DFT results

Ti$_5$Co$_4$Al in P4/mmm
functional: PBEsol
mean atomic volume: 13 Å³ per atom

FePt$_3$ in I4/mmm, under biaxial strain of +1.5% in the (001) plane
functional: r2SCAN+rVV10
mean atomic volume: 15 Å³ per atom
expt.: unstrained FePt3 (Pm-3m): volume = 14.42 Å³/atom (diffraction)

C20H16Br2 in P-1, -0.8% biaxial strain in the (001) plane
functional: HSE06+D3
mean atomic volume: 11 Å³ per atom
expt.: unstrained C20H16Br2 (P-1): volume = 10.60 Å³/atom (133 K, diffraction)

CdGa4P4Se in Cm
functional: PBEsol
remark: doubtful: it relaxed to a cell whose proportions differ from the given one's by over 8%
mean atomic volume: 21 Å³ per atom

ZrRuSi in P-62m, +3% uniaxial strain along [11-20]
functional: PBEsol
mean atomic volume: 16 Å³ per atom
expt.: unstrained ZrRuSi (P-62m): volume = 15.78 Å³/atom (diffraction)

tetragonal CrLi$_2$RbO$_4$ in I-42m, opposite spins on successive (001) layers
functional: PBEsol
mean atomic volume: 13 Å³ per atom

Zr$_8$C$_4$N in P$\bar{4}$m2
functional: PBEsol
mean atomic volume: 15 Å³ per atom

Ir$_3$TiAl$_4$ in P2/m
functional: r2SCAN
mean atomic volume: 14 Å³ per atom

MgPt$_4$Ni$_2$Pd$_2$ in Imm2
functional: PBEsol
mean atomic volume: 14 Å³ per atom

Pd$_6$CoPtNi$_4$ in Amm2
functional: PBEsol
mean atomic volume: 13 Å³ per atom

Sn$_3$Pb$_5$O$_8$ in Cm
functional: PBEsol
mean atomic volume: 18 Å³ per atom

VWHf2C4 in R-3m
functional: MACE-MPA-0 (machine-learned potential)
mean atomic volume: 11 Å³ per atom

Ag$_3$AuIn$_8$ in I4$_1$22
functional: PET-MAD-S 1.6 (machine-learned potential)
mean atomic volume: 23 Å³ per atom

Mg$_2$ScMoO$_6$ in C2/m
functional: PBEsol
mean atomic volume: 11 Å³ per atom

C$_6$H$_8$Al$_2$O$_4$ in P$\bar{1}$, pressure: 4.5 GPa
functional: rVV10
mean atomic volume: 8 Å³ per atom

CsKHgPb in Ama2
functional: PET-OMat-S (machine-learned potential)
mean atomic volume: 46 Å³ per atom

SnPbSi4CGe5 in R3, +0.8% biaxial strain in the (0001) plane
functional: r2SCAN
mean atomic volume: 22 Å³ per atom

Mg$_3$Pd$_4$Ga$_2$ in P$\bar{3}$m1, under biaxial strain of +1.2% in the (0001) plane
functional: MACE-MPA-0 (machine-learned potential)
mean atomic volume: 16 Å³ per atom

Ca$_2$MgAg$_4$Zn$_3$ in P$\bar{4}$m2
functional: PET-MAD-S 1.6 (machine-learned potential)
mean atomic volume: 21 Å³ per atom

RaSr$_2$Pb$_6$As$_6$ in P$\bar{3}$1m
functional: PET-MAD-S 1.6 (machine-learned potential)
mean atomic volume: 32 Å³ per atom

Sc6Zn6SnPb2 in C2/m
functional: MACE-MPA-0 (machine-learned potential)
mean atomic volume: 20 Å³ per atom

Ca$_2$Sc$_2$O$_5$ in C2/m
functional: PBEsol
mean atomic volume: 13 Å³ per atom

MnRuGe in P6$_3$/mmc
functional: LDA
mean atomic volume: 13 Å³ per atom

NbWMo in C2/m, pressure: 4 GPa
functional: SevenNet-0 (machine-learned potential)
mean atomic volume: 16 Å³ per atom

Ag5S2Cl in C2/m
functional: PBEsol
mean atomic volume: 19 Å³ per atom

HfZrNi$_8$As$_4$ in Cmmm
functional: PBEsol
mean atomic volume: 13 Å³ per atom

1T-hafnium(IV) telluride
functional: LDA
mean atomic volume: 27 Å³ per atom

caesium nickel bromide (CsNiBr$_3$) in P6$_3$/mmc
functional: PBEsol
mean atomic volume: 29 Å³ per atom
expt.: volume = 29.66 Å³/atom (100 K, diffraction)

LaTi$_2$B$_2$ in I4/mmm
functional: r2SCAN
mean atomic volume: 17 Å³ per atom

TiCo$_6$Si$_5$ in Cmmm
functional: PBEsol
mean atomic volume: 11 Å³ per atom

Sr2NiAuAl4 in Amm2, -3% biaxial strain in the (001) plane
functional: r2SCAN
mean atomic volume: 21 Å³ per atom

ScTa$_2$Ga$_4$ in I4/mmm, under biaxial strain of +0.75% in the (001) plane
functional: HSE06
mean atomic volume: 17 Å³ per atom